Crystal  Symmetry  System  Method  Remark  Highest optical phonon frequency at Γ [cm-1]  measured
ZrCoZn  #63  -  HISS  without LO-TO splitting  260  -
La2CuSi  #47  -  MACE-MPA-0 (machine-learned potential)  doubtful: it relaxed to a cell whose proportions differ from the given one's by over 8%; without LO-TO splitting  198  -
Sc5AlN6  #47  -  r2SCAN meta-GGA  without LO-TO splitting  714  -
hexagonal InN  -  under uniaxial strain of -1.6% in the [11-20] direction  r2SCAN meta-GGA  without LO-TO splitting  578  InN (F-43m): highest zone-centre phonon = 457 cm⁻¹ (film, Raman scattering)
MgYGaO4  Imma  -  PET-OMAD-S (machine-learned potential)  without LO-TO splitting  666  -
ordered Mg0.25Zn0.75Te  #38  -  GGA-PBEsol  without LO-TO splitting  281  -
YbHgSn  #186  (0001) plane strained biaxially by +1%  GGA-PBEsol  without LO-TO splitting  136  -
Ta4AlW5  #123  (001) plane strained biaxially by +1%  GGA-PBEsol  without LO-TO splitting  344  -